PET-MAD-S 1.6 (machine-learned potential) run on Zn3MoO6 in R3, +2% biaxial strain in the (0001) plane finished: volume per atom = 11.6 Å³/atom
PET-OMat-S (machine-learned potential) run on B5 Bi1 P3 Sb1 in R3m finished: volume per atom = 14.8 Å³/atom
mBEEF run on ScLaPt2Al2 intermetallic in P-3m1 finished: volume per atom = 20.0 Å³/atom
MACE-MPA-0 (machine-learned potential) run on magnesium tin oxide Mg3SnO in Pm-3m finished: volume per atom = 16.3 Å³/atom
PBEsol run on ordered Sc0.5In0.25Al0.25N in R-3m finished: volume per atom = 10.8 Å³/atom
r²SCAN run on Cl2 Hf1 I4 K2 in C2/m finished: volume per atom = 37.7 Å³/atom
SG4 run on delafossite silver aluminate in R-3m finished: volume per atom = 10.9 Å³/atom [experimental value: AgAlO2 (P63/mmc): volume 11.09 Å³/atom (diffraction)]
BEEF-vdW run on tungsten iron cobalt silicide WFeCoSi in F-43m finished: volume per atom = 12.3 Å³/atom
HISS run on La2InTe in P4/mmm finished: volume per atom = 34.8 Å³/atom
r²SCAN run on sodium scandium silver chloride NaScAg2Cl6 in R3 finished: volume per atom = 23.9 Å³/atom
r2SCAN+D3(BJ) run on Ag1 Cu2 Sb1 Te4 in I-42m, -1.5% biaxial strain parallel to (110) finished: volume per atom = 28.5 Å³/atom
PBEsol run on magnesium oxide (MgO) in P4_2/mnm finished: volume per atom = 12.4 Å³/atom [experimental value: MgO (Fm-3m): volume 9.34 Å³/atom (296 K, diffraction)]
PBEsol run on Al2 Ga2 N5 Sb1 in R3m finished: volume per atom = 12.0 Å³/atom
PBEsol run on ordered Mg0.25Cd0.25Hg0.5S in P3m1 finished: volume per atom = 24.5 Å³/atom
PBEsol run on ordered Ba0.5Sr0.5HN in Amm2 finished: volume per atom = 16.2 Å³/atom
MACE-MPA-0+D3(BJ) (machine-learned potential) run on nitrogen (N) in P6_3/mmc, 1 GPa finished: volume per atom = 19.4 Å³/atom
TM run on barium hexafluoroplumbate (BaPbF6) in R-3m finished: volume per atom = 15.6 Å³/atom [experimental value: volume 15.08 Å³/atom (diffraction)]
mBEEF run on NaAl2S3I in Cm, -1.5% biaxial strain in the (001) plane (remark: doubtful: the cell may not be fully relaxed) finished: volume per atom = 26.2 Å³/atom
PBEsol run on ordered Mg0.25Hg0.5Zn0.25Te in P-4m2 finished: volume per atom = 32.4 Å³/atom
r²SCAN run on Ca2PF in Pmmn finished: volume per atom = 21.2 Å³/atom
r2SCAN+rVV10 run on PtAu intermetallic in R-3m finished: volume per atom = 16.1 Å³/atom
rVV10 run on Cu2TeBr6 in R-3, +1.2% uniaxial strain along [1-100] finished: volume per atom = 28.7 Å³/atom
optB88-vdW run on lanthanum sulfide chloride (LaSCl) in Pnma finished: volume per atom = 24.0 Å³/atom [experimental value: LaSCl (Pbcm): volume 28.01 Å³/atom (diffraction)]
r2SCAN+D3(BJ) run on VNO2F6 in Cmmm, at 2 GPa (remark: doubtful) finished: volume per atom = 11.4 Å³/atom
LDA run on rock-salt silver bromide in Fm-3m finished: volume per atom = 21.8 Å³/atom [experimental value: volume 24.04 Å³/atom (diffraction)]
r2SCAN+SOC run on Sr2Au intermetallic in Pnnm, +2.4% biaxial strain parallel to (010) finished: volume per atom = 42.3 Å³/atom
OFR2 run on CoNiW2P4 in P-3m1 finished: volume per atom = 13.2 Å³/atom
r²SCAN run on Ta3Cu2Al3 intermetallic in P3m1 finished: volume per atom = 16.4 Å³/atom
LDA run on sodium yttrium sulfide (NaYS2) in P-3m1 finished: volume per atom = 21.7 Å³/atom [experimental value: NaYS2 (R-3m): volume 22.49 Å³/atom (302 K, diffraction)]
rVV10 run on Nb1 S3 Te1 W1 in P3m1 finished: volume per atom = 21.0 Å³/atom
r2SCAN+D3(BJ) run on WTiSe3Te in P3m1 finished: volume per atom = 22.3 Å³/atom
HSE06 run on calcium lead antimonide Ca2PbSb2 in Immm finished: volume per atom = 30.4 Å³/atom